Ta6Zn7 (R-3m): calculated and measured properties

Lattice constant a: measured: 5.035 Å (cell quoted from ICSD entry 652935) | calculated: r²SCAN 5.016 Å
Lattice constant c: measured: 27.528 Å (cell quoted from ICSD entry 652935) | calculated: r²SCAN 27.3 Å